We ran r2SCAN on Pb2VO2F5 in P-1 and found that its magnetic moment is 0.00 μB/atom.

When monoclinic Cu₂HfSe₃ in C2/m, monoclinic is calculated with r²SCANh, the magnetic moment is 0.00 μB/atom.

We ran r2SCAN on monoclinic LaYTi₂O₆ in P2₁/m, monoclinic and found that its magnetic moment is 0.00 μB/atom.

When tetragonal Mn₃AsN in P4̄m2, tetragonal is calculated with r2SCAN, the magnetic moment is 0.00 μB/atom.

We ran r²SCAN+U on Hg2CrO4 in Fd-3m and found that its magnetic moment is 0.00 μB/atom.

We ran optB86b-vdW on rhombohedral HoLuO₃ in R32, rhombohedral (remark: 4f moments left out) and found that its magnetic moment is 0.00 μB/atom.

When tetragonal RbNaPdH₂ in P4/nmm, tetragonal is calculated with HSE06, the magnetic moment is 0.00 μB/atom.

When cubic KMoSe₂ in Fd3̄m, cubic is calculated with PBE, the magnetic moment is 0.00 μB/atom.

When trigonal Ti₂Ta₃C₃Br in P3̄m1, trigonal is calculated with r²SCAN+rVV10, the magnetic moment is 0.00 μB/atom.

When tetragonal TlLa₅Se₈ in I4̄, tetragonal is calculated with r²SCAN+rVV10, the magnetic moment is 0.00 μB/atom.

We ran r2SCAN on rhombohedral Ir₂P₃H₉ in R32, rhombohedral and found that its magnetic moment is 0.00 μB/atom.

When trigonal LiSc₂BCl₂ in P3̄m1, trigonal is calculated with r2SCAN, the magnetic moment is 0.00 μB/atom.

We ran r²SCAN+U on orthorhombic Ba₂Bi₂NiO₆ in Ccc2, orthorhombic and found that its magnetic moment is 0.00 μB/atom.

We ran vdW-DF3-opt2 on orthorhombic bismuth selenoiodide in Pnma, orthorhombic and found that its magnetic moment is 0.00 μB/atom.

We ran r²SCAN+rVV10 on rhombohedral KNi₃TlS₂ in R3̄m, rhombohedral and found that its magnetic moment is 0.00 μB/atom.

When rhombohedral manganese(III) sulfide in R3̄c, rhombohedral is calculated with r2SCAN, the magnetic moment is 1.60 μB/atom.

We ran r2SCAN on orthorhombic V₂BeB in Amm2, orthorhombic and found that its magnetic moment is 0.00 μB/atom.

When tetragonal VMn₂ in I4/mmm, tetragonal is calculated with PBE, the magnetic moment is 0.00 μB/atom.

When orthorhombic Ce₂W₉O₂₇ in Cmmm, orthorhombic is calculated with r2SCAN (remark: the magnetic order is undecided), the magnetic moment is 0.05 μB/atom.

We ran r2SCAN on Nb6AlSn in Pm-3 and found that its magnetic moment is 0.16 μB/atom.

When tetragonal Li₂BeO₂ in I4̄2d, tetragonal is calculated with r2SCAN, the magnetic moment is 0.00 μB/atom.

We ran r²SCAN+rVV10 on orthorhombic rubidium tetrafluoroferrate(III) in Pbcm, orthorhombic and found that its magnetic moment is 0.00 μB/atom.

We ran r²SCAN+rVV10 on triclinic NbTeCl₃ in P1̄, triclinic and found that its magnetic moment is 0.00 μB/atom.

We ran r2SCAN on Rb9Rh2O9 in C2/m and found that its magnetic moment is 0.00 μB/atom.

When triclinic CaAuF₅ in P1̄, triclinic is calculated with r2SCAN, the magnetic moment is 0.00 μB/atom.

When orthorhombic Sr₃Co₂FeO₈ in Pmc2₁, orthorhombic is calculated with r²SCAN+U, the magnetic moment is 0.00 μB/atom.

We ran r²SCAN+rVV10 on trigonal LiLuZnAs₂ in P3m1, trigonal and found that its magnetic moment is 0.00 μB/atom.

Measurements on Ba2NiOsO6 (P-3m1) find a saturation moment per atom of 0.071 μB (powder, 5 K, SQUID isothermal magnetization). When double perovskite Ba₂NiOsO₆ is calculated with r²SCAN+U, the magnetic moment is 0.40 μB/atom.

We ran r2SCAN on orthorhombic CaSi₆ in Cmcm, orthorhombic and found that its magnetic moment is 0.00 μB/atom.

We ran r2SCAN on cubic ReCo₂ in Fd3̄m, cubic and found that its magnetic moment is 1.28 μB/atom.

We ran r²SCAN+rVV10 on tetragonal RbAlSb₂ in P4̄2₁m, tetragonal and found that its magnetic moment is 0.00 μB/atom.

We ran PBE on orthorhombic ZrPtSi in Pnma, orthorhombic and found that its magnetic moment is 0.00 μB/atom.